Computed values

Formula	Space group	Case	Functional	V/N [Å³ per atom]	experimental value
SnCu	P4/mmm	-	DFT (PBE)	19.1	SnCu (P63/mmc): volume 19.33 Å³/atom (diffraction)
HfNi₂Si₂	I4/mmm, tetragonal	under uniaxial strain of +2% in the [001] direction	RPBE	14.0	-
cubic O₃W	-	-	r2SCAN meta-GGA	13.8	O3W (P21/c): volume 13.22 Å³/atom (diffraction)
ordered AlP₀.₂As₀.₈	I-4, tetragonal	(001) biaxial strain, ε = -1.5%	PET-OMat-S+D3(BJ) (machine-learned potential)	21.9	-